We ran optB88-vdW on H3SBr in R3m ([1-100] axis strained uniaxially by -1.5%) and found that its volume is 15.3 Å³ per atom.

We ran r2SCAN on Sr3Ca3GeS8 in R-3m (remark: without LO-TO splitting) and found that its top optical phonon is 282 cm⁻¹.

When barium carbide in C2/c is calculated with r2SCAN, the volume is 23.4 Å³ per atom.

We ran r²SCAN+D3(BJ) on Sn2SiSe6 in R-3 and found that its volume is 24.7 Å³ per atom.

We ran PBEsol on Fe5SiAs in P4/mmm ((001) biaxial strain, ε = -2%) (remark: without LO-TO splitting) and found that its top optical phonon is 338 cm⁻¹.

We ran PBEsol on Sc2CuAl3 in R-3m and found that its density of states within about 0.2 eV of the Fermi level is 0.785 states/eV per atom, its shear modulus (Hill average) is 68.33 GPa, its Young's modulus (Hill average) is 166.7 GPa, its elastic constant C11 is 194.6 GPa, its elastic constant C12 is 53.14 GPa and its elastic constant C13 is 48.49 GPa.

When NaLi2BiBr6 in R-3 (biaxially strained by +2.25% in the (0001) plane, cell otherwise fixed) is calculated with r2SCAN, the static permittivity is 13.5.

When ScGa2AlN4 in R-3m is calculated with PBEsol, the mean electron mass is 0.51 electron masses.

We ran HSE06 on Hg3MgS4 in P-43m and found that its theoretical smallest direct gap is 1.358 eV.

We ran HSE06 on CaPd7 in Fm-3m and found that its lowest optical phonon at the zone centre (negative if imaginary) is 96.06 cm⁻¹.

When Pb2SbAsO4I2 in Amm2 is calculated with evGW0@r²SCAN, the theoretical band gap is 2.76 eV.

When Ti4Rh3Au5 in C2/m is calculated with HSE06, the theoretical band gap is 0.00 eV.

We ran TASK on NaLiLaYTe4 in P2/m and found that its hole mass (harmonic mean over directions) is 0.751 m_e.

When V3Ni2 in I4/mmm (+2% uniaxial strain along [001], other dimensions held) is calculated with PBEsol (remark: without LO-TO splitting), the top optical phonon is 292 cm⁻¹.

When magnesium cyanamide in R-3m is calculated with r2SCAN, the density is 2.459 g/cm³, the mean distance to the nearest neighbour is 1.467 Å, the lattice constant a is 3.264 Å, the lattice constant c is 14.12 Å and the shortest distance from Mg to another atom is 2.198 Å. Experiment gives it a = 3.273, c = 14.128 Å (powder X-ray diffraction).

When RbZnSbCl6 in P312 is calculated with PET-OMAD-S+D3(BJ) (machine-learned potential), the lowest optical phonon at the zone centre (negative if imaginary) is -30.29 cm⁻¹.